Simulation summary

GGA-PBEsol run on trigonal Ga3BN2P2 in P3m1 finished: lowest zone-center optical phonon frequency (negative if imaginary) = 68.86 cm-1
PET-MAD-S 1.6 (machine-learned potential) run on orthorhombic ordered In0.25Ga0.25Al0.5Sb in Pmm2 finished: ΔHf = -0.24 eV per atom
GGA-PBEsol run on orthorhombic ordered CoAlSi0.5Ge0.5 in Imma finished: ΔHf = -0.44 eV per atom
MACE-MPA-0 (machine-learned potential) run on triclinic BiSb5WO12 in P1 finished: Hill shear modulus = 12.53 GPa, VRH-averaged elastic modulus E = 30.82 GPa, maximum zone-centre phonon frequency ω_max of the modelled cell = 806.5 cm-1, ΔH_mix relative to Bi6WO12 (R-3) and Sb6WO12 (R-3) = 2.452 meV atom⁻¹, VRH Poisson's ratio = 0.229, polycrystalline longitudinal sound velocity = 2.421 km/s
vdW-DF-C09 run on monoclinic TiSe2Br2 in C2/m finished: harmonic average of the effective mass of holes over crystal directions = 1.468 m₀
DFT-LDA run on KTlPb2Cl6 in R3, +1% biaxial strain in the (10-10) plane finished: total energy per atom referenced to zero strain = 0.204 meV atom⁻¹, ⟨σ∥⟩ (tension positive) = 0.129 GPa
GGA-PBEsol run on K2BaTa2O7 in I4/mmm finished: lowest zone-center optical phonon frequency (negative if imaginary) = 68.72 cm-1, mean electronic dielectric constant ε∞ = 4.286, zero-frequency electronic refractive index (directional average) = 2.070, extraordinary minus ordinary refractive index = -0.162
HSE run on monoclinic ordered FrKBr0.5Cl1.5 in Pm finished: ΔHf = -1.97 eV per atom
WC run on tetragonal TaNbIn in I4mm (remark: doubtful: it includes the strain energy of another functional's geometry) finished: ΔHf = 0.08 eV per atom
MS0 run on cubic SnCoGe in F-43m finished: mean atomic volume = 16.8 Å3/atom
r²SCAN run on monoclinic Mg2Hg4Te5Se in Cm finished: mean atomic volume = 33.7 Å3/atom
HSE run on trigonal Hf6N2O in P-31m finished: ΔHf = -1.43 eV per atom
DFT-LDA run on Cs2PbS2O8 in R-3m finished: mean atomic volume = 15.7 Å3/atom
GGA-PBEsol run on monoclinic Cu2CdSiSSe3 in Cm, -1.6% uniaxial strain along [100] finished: calculated bandgap energy = 0.52 eV
GGA-PBEsol run on tetragonal YCuP2 in I-4m2 finished: Debye characteristic temperature from elastic data = 459.3 K
r²SCAN run on tetragonal Zr2PdZn in P4/mmm finished: ΔHf = -0.45 eV per atom
GGA-PBEsol run on orthorhombic FeRuB2 in Imm2 finished: cell length a = 2.804 Å, lattice parameter b = 4.773 Å, c-axis lattice parameter = 5.522 Å, density = 8.024 g/cc, average nearest-neighbour interatomic distance = 1.906 Å
GGA-PBEsol run on CoNi2 in I4/mmm, +1% biaxial strain in the (001) plane finished: magnetic moment = 0.99 Bohr magnetons per atom
SevenNet-l3i5 (machine-learned potential) run on rhombohedral Si5CGe4 in R3m, -3% uniaxial strain along [0001], other dimensions held finished: lowest zone-center optical phonon frequency (negative if imaginary) = 54.76 cm-1
PET-OMAD-S (machine-learned potential) run on monoclinic ordered Mo0.5W0.5Se3 in C2/m finished: ΔHf = -0.21 eV per atom
HISS run on D019 Ni3In, +4.5% biaxial strain in the (11-20) plane (remark: doubtful: the cell isn't fully relaxed) finished: N(E) within ~0.2 eV of EF = 0.325 states/eV per atom, spin polarisation in the vicinity of the Fermi level = -6.36 %, maximum local spin moment = 0.970 Bohr magnetons, total energy per atom referenced to zero strain = 59.39 meV atom⁻¹, ⟨σ∥⟩ (tension positive) = 8.391 GPa
DFT-LDA run on monoclinic Ge2SO3 in P21 finished: mean atomic volume = 16.1 Å3/atom
r²SCAN run on K2NaIrH6 in Fm-3m, +1.6% biaxial strain in the (110) plane, other dimensions held (remark: without LO-TO splitting) finished: highest-frequency Γ mode without LO–TO splitting = 2015 cm-1
mTASK run on 2H beta-gallium monoselenide, +1.5% uniaxial strain along [1-100] finished: calculated Eg (direct) = 2.252 eV; vs measured: unstrained GaSe (P63/mmc): smallest direct gap = 1.97 eV (powder, diffuse reflectance)